First-principles data

[DFT (PBEsol)] orthorhombic BaCd₂Sb₂ [Fmmm, No. 69]: density of states within about 0.4 eV of the Fermi level = 0.153 states/eV per atom, highest zone-centre vibration of the computed cell = 146.3 cm⁻¹
[HSE06 hybrid DFT] AlB2-type HfB2 [P6/mmm], +1.5% biaxial strain in the (10-10) plane: volume = 10.1 Å³/atom [measured: unstrained HfB2 (P6/mmm): volume = 9.90 Å³/atom (diffraction)]
[HSEsol] monoclinic Cd₂HgSe₃ [Cc, No. 9]: calculated band gap = 0.87 eV
[r2SCAN-L] rhombohedral AuInTe₂ [R3m, No. 160]: calculated band gap = 0.00 eV
[HSE06 hybrid DFT] rhombohedral IrNiSi₄ [R3̄m, No. 166]: density of states within about 0.2 eV of the Fermi level = 0.156 states/eV per atom, shear modulus (Hill average) = 47.97 GPa, Young's modulus (Hill average) = 132.3 GPa, elastic constant C11 = 247.2 GPa, elastic constant C12 = 153.8 GPa, elastic constant C13 = 136.8 GPa
[rev-vdW-DF2] Pd2AuIn [P4/mmm] (remark: without LO-TO splitting): highest zone-center phonon = 180 cm-1
[r2SCAN meta-GGA] BaAlGa2Si [I4mm]: formation energy = -0.37 eV/atom
[r2SCAN meta-GGA] trigonal KPtO₆I [P312, No. 149], biaxially strained by +1.5% in the (112̄0) plane, cell otherwise fixed: energy relative to the unstrained cell = 2.926 meV/atom, mean in-plane stress, positive in tension = 1.951 GPa
[DFT (PBEsol)] tetragonal AgPdZn₂ [P4/mmm, No. 123] (remark: without LO-TO splitting): highest zone-center phonon = 206 cm-1
[PET-OMat-S (machine-learned potential)] tetragonal Al₂SbAs [P4̄m2, No. 115], periodic 3/3 multilayer: formation energy = -0.29 eV/atom
[r2SCAN meta-GGA] HfGe2 [Fddd]: volume = 17.6 Å³/atom [measured: HfGe2 (Cmcm): volume = 18.03 Å³/atom (diffraction)]
[DFT (PBEsol)] tetragonal InGa₂AlP₄ [P4̄m2, No. 115], (001)-plane biaxial strain: +0.5%: volume = 21.5 Å³/atom
[DFT (PBEsol)] rhombohedral Ga₄Al₃NP₆ [R3m, No. 160] (remark: without LO-TO splitting): highest zone-center phonon = 590 cm-1
[r2SCAN meta-GGA] monoclinic Li₂Ga₂SeTe₃ [C2, No. 5] (remark: without LO-TO splitting): highest zone-center phonon = 333 cm-1
[EAM (force field)] tetragonal Ti₈Mo₂NiPt [I4/mmm, No. 139], (100)-plane biaxial strain: +1.5%: volume = 16.8 Å³/atom
[MACE-MPA-0 (machine-learned potential)] hexagonal Sc₂GeN [P6₃/mmc, No. 194]: elastic constant C44 = 76.49 GPa, Poisson's ratio (Hill average) = 0.247, longitudinal speed of sound in a polycrystal = 6.660 km/s, transverse speed of sound in a polycrystal = 3.861 km/s, elastic Debye temperature = 511.9 K
[RS-DDH] orthorhombic CN [Pnnm, No. 58], (010)-plane biaxial strain: +0.8%: calculated smallest direct gap = 6.109 eV
[DFT (PBEsol)] monoclinic TaBiO₅ [C2/c, No. 15], using the VBiO₅ cell parameters: calculated band gap = 1.12 eV
[LC-ωPBE] tetragonal Ba₄Sb₂O [I4mm, No. 107], using the Sr₄Sb₂O cell parameters: calculated smallest direct gap = 4.872 eV
[rev-vdW-DF2] LuTiGe4 [Amm2]: density of states within about 0.2 eV of the Fermi level = 0.349 states/eV per atom
[r2SCAN meta-GGA] Hf2SiAs3 [P-4m2]: resistivity from phonons at 300 K (in the basal plane) = 23.55 μΩ cm, resistivity from phonons at 300 K (along c) = 135.1 μΩ cm, electron-phonon coupling constant λ = 0.452, electrons' mean free path at 300 K = 7.303 nm
[PET-OMat-S (machine-learned potential)] trigonal InAl₂N₃ [P3̄m1, No. 164], uniaxial strain ε = +1% along [11̄00]: volume = 10.0 Å³/atom
[HSE06 hybrid DFT] orthorhombic Mg₂Zn₂S₃Te [Amm2, No. 38], pressure: 4 GPa: volume = 22.2 Å³/atom
[TPSSh] orthorhombic TeSeO₆ [Pnn2, No. 34] (remark: doubtful: it includes the strain energy of another functional's geometry): energy of mixing from TeO3 and SeO3 in the Pnna structure = 6.182 meV/atom
[MACE-MPA-0 (machine-learned potential)] MgCd2Zn3Te6 [P3m1]: formation energy = -0.55 eV/atom
[BEEF-vdW] hexagonal ZrOsGa [P6̄2m, No. 189]: calculated band gap = 0.00 eV
[HSE06 hybrid DFT] Ta2WZn [P4/mmm]: calculated band gap = 0.00 eV
[DFT-LDA] h-MgO, biaxially strained by +1.5% in the (112̄0) plane, cell otherwise fixed: calculated smallest direct gap = 3.228 eV [measured: unstrained MgO (rock-salt, Fm-3m): band gap = 7.8 eV (approximate)]
[DD-PBE0] tetragonal MgLiN [P4₂/mmc, No. 131]: calculated smallest direct gap = 2.084 eV [measured: MgLiN (alloy, Fm-3m): band gap = 3.2 eV (photoacoustic spectroscopy)]
[DFT (PBEsol)] trigonal Pb₄Zn₂S₃Se₃ [P3m1, No. 156]: formation energy = -0.42 eV/atom
[DFT-LDA] Cd6S3Se2Te [P-4m2]: volume = 26.8 Å³/atom
[HSE06 hybrid DFT] TiGeO4 [Cmmm]: calculated band gap = 2.90 eV